Calculated properties

| Crystal | Space group | System | expt. | Theory | Result |
|---|---|---|---|---|---|
| Ga3NP2 | #44 | (010) slab, 5.5 Å thick | - | HSE | calculated minimum direct energy gap 1.364 eV |
| InSbS | #8 | free-standing 2D crystal, layer count 1 | - | HSE06+D3 | calculated minimum direct energy gap 2.042 eV |
| SiC | #160 | - | SiC (3C, F-43m): smallest direct gap 6.0 eV (298 K); SiC (4H, P63mc): hole mass 1 m_e (density-of-states) | HISS | calculated minimum direct energy gap 3.891 eV; hole conductivity effective mass (directional harmonic mean) 0.628 m0 |
| In4GaAs3Sb2 | #8 | (010) slab, 8.7 Å thick | - | SOGGA | calculated minimum direct energy gap 0.855 eV |
| Sr3As2 | P-3m1 | - | - | HSE | calculated minimum direct energy gap 1.416 eV |
| WMoSSe3 | #26 | free-standing 2D crystal, 2 monolayers | - | HSE12+SOC | calculated minimum direct energy gap 1.776 eV |
| TiSi2C3 | #156 | (11-20) slab, 9.4 Å thick | - | r²SCAN | calculated minimum direct energy gap 1.083 eV |
| GeTe2 | - | thin film exposing the (001) face, roughly 12 angstroms thick | - | HSE | calculated minimum direct energy gap 0.799 eV |
| CdZn4S2Se3 | #160 | (11-20) slab, 7.9 Å thick | - | HISS | calculated minimum direct energy gap 3.334 eV |
| BaSrNCl | #160 | (11-20) slab, 11.8 Å thick | - | HSE12s | calculated minimum direct energy gap 1.635 eV |
| BaSr3Sb2O | I4mm | (100) surface, 5.0 Å film | - | HISS | calculated minimum direct energy gap 1.216 eV |
| Mg2Cd3Te5 | #160 | (11-20) slab, 4.6 Å thick | Cd0.6Mg0.4Te (alloy, F-43m): band gap 2.35 eV (film, 5 K) | HSE | calculated minimum direct energy gap 3.064 eV |
| anatase TiO2 | I41/amd | (101) surface, 14.0 Å film | bulk TiO2 (anatase, I41/amd): smallest direct gap 3.5 eV | r2SCAN+D3(BJ)-ATM | calculated minimum direct energy gap 3.276 eV |
| RbLiCl2 | P4/nmm | (100) surface, 4.7 Å film | - | r²SCAN | calculated minimum direct energy gap 5.822 eV |
| Bi4S3Se3 | #26 | (010) slab, 11.5 Å thick | - | HSE | calculated minimum direct energy gap 2.150 eV |
| MgAs2 | - | thin film exposing the (001) face, approx. thickness 8 Å, Bi instead of the outermost As | - | HISS | calculated minimum direct energy gap 1.827 eV |
| SrHOBr | P63mc | (11-20) surface, 8.3 Å film | - | GGA-PBEsol | calculated minimum direct energy gap 4.180 eV |
| Hg2ZnSeTe2 | #8 | (010) slab, 6.6 Å thick | - | HSE | calculated minimum direct energy gap 1.792 eV |
| In2S3 | #8 | free-standing 2D crystal, 3 monolayers | bulk In2S3 (β, I41/amd): smallest direct gap 2.03 eV (300 K, optical) | r2SCAN+D3(BJ) | calculated minimum direct energy gap 1.829 eV |
| Ga3NPSb | #156 | (11-20) slab, 5.6 Å thick | - | r²SCAN | calculated minimum direct energy gap 0.763 eV |
| BeZn3Se4 | I-42m | (100) surface, 13.8 Å film | - | HSE | calculated minimum direct energy gap 1.956 eV |
| MgTiO3 | P-1 | (100) surface, 20.1 Å film | bulk MgTiO3 (R-3): band gap 3.7 eV (298 K) | HISS | calculated minimum direct energy gap 6.054 eV |
| Hg2Zn3Se2Te3 | R3m | (11-20) surface, 6.5 Å film | - | HSE | calculated minimum direct energy gap 1.890 eV |
| LaPbO2Cl | P21/m | - | - | HSE12 | calculated minimum direct energy gap 4.712 eV |
| Sr2SnI6 | #12 | free-standing 2D crystal, 2 monolayers | - | HISS+SOC | calculated minimum direct energy gap 3.364 eV; hole conductivity effective mass (directional harmonic mean) 1.230 m0 |
| CsBaIrH6 | F-43m | (110) surface, 5.8 Å film | - | r²SCAN | calculated minimum direct energy gap 3.169 eV |
| Sr2SnS3 | #15 | (001) slab, 7.9 Å thick | - | r2SCAN+rVV10 | calculated minimum direct energy gap 2.388 eV |
| Cs2ThH2S4 | #2 | (110) slab, 6.5 Å thick | - | HSE12s | calculated minimum direct energy gap 3.450 eV |
| GaAlSSe2 | Cc | (010) surface, 17.2 Å film | - | HSE | calculated minimum direct energy gap 3.037 eV |
| CuC3NH4I | #2 | free-standing 2D crystal, 2 monolayers | - | r2SCAN+D4+SOC | calculated minimum direct energy gap 1.308 eV |
| SrTa2O6 | #12 | (010) slab, 5.8 Å thick | bulk SrTa2O6 (orthorhombic, Pnma): band gap 4.4 eV | HSEsol | calculated minimum direct energy gap 5.483 eV |
| CdPo | #216 | (110) slab, 11.8 Å thick | - | r²SCAN | calculated minimum direct energy gap 0.905 eV |